Computed values

diindium pentatelluride (I4/m, no. 87); PET-OMAD-S (machine-learned potential); volume per atom 33.2 A^3/atom; vs expt.: In2Te5 (C2/c): volume = 35.19 Å³/atom (diffraction)
ZrNbSi4 (C2/m, no. 12); DFT (r2SCAN); volume per atom 15.8 A^3/atom